First-principles data

| Formula | Space group | Case | Theory | Remark | Result | experiment |
|---|---|---|---|---|---|---|
| Cs2MgSn3Se8 | P212121 | lattice parameters and atomic positions from r2SCAN+rVV10 | mTASK | - | calculated least direct gap 2.50 eV | band gap 1.92 eV (orthorhombic) |
| rynersonite (calcium metatantalate) | - | - | LDA | - | electronic permittivity 5.05 | - |
| gamma-Ni31Si12 | - | - | revPBE | - | magnetic moment 0.00 μB/atom | - |
| cubic Laves phase GdRh2 | - | - | RPBE | - | formation energy -0.70 eV/atom | formation enthalpy -196 kJ/mol (give or take 0.017, by direct synthesis calorimetry) |
| triclinic copper tungstate | - | - | RPBE | it relaxed far from the starting structure | formation energy -1.46 eV/atom | formation enthalpy -1105 kJ/mol (298 K) |
| A15 Nb3Pb | Pm-3n | - | RPBE | - | lattice constant a 5.404 Å | a = 5.27 Å (diffraction) |
| CsSmCdSe3 | Cmcm | - | PBEsol | - | formation energy -1.36 eV/atom | - |
| Cs2Cd3Te4 | Ibam | - | rev-vdW-DF2 | - | formation energy -0.71 eV/atom | - |
| HgF | I4/mmm | - | PBE0 | - | formation energy -1.28 eV/atom | formation enthalpy -242 kJ/mol, or -1.25 eV/atom |
| Bi4Si3O12 | I-43d | - | r2SCANh | - | volume 14.4 Å³/atom | volume 14.32 Å³/atom (diffraction) |
| NbCo3 | P63mc | - | RPBE | - | formation energy -0.09 eV/atom | NbCo3 (phase not stated): formation enthalpy -14.1 kcal/mol (298 K) |
| PrNi5 | P6/mmm | - | PBEsol | 4f moments left out | spin moment of Ni 0.34 μB | - |
| CeRh3 | Pm-3m | - | vdW-DF3-opt2 | - | formation energy -0.62 eV/atom | - |
| claudetite (As2O3) | P21/c | - | vdW-DF-cx | - | volume 15.4 Å³/atom | volume 15.30 Å³/atom (diffraction) |
| sylvanite AgAuTe4 | - | - | PET-MAD, harmonic, on a structure that the potential relaxed and DFT didn't | without LO-TO splitting | highest zone-center phonon 163 cm-1 | highest zone-centre phonon 158 cm⁻¹ (300 K, polarized Raman) |
| BeAlSiO4(OH) | P21/c | - | B3LYP | - | static dielectric constant 6.6 | static permittivity 6.64 (a mean over directions, by parallel-plate capacitance, on a single crystal) |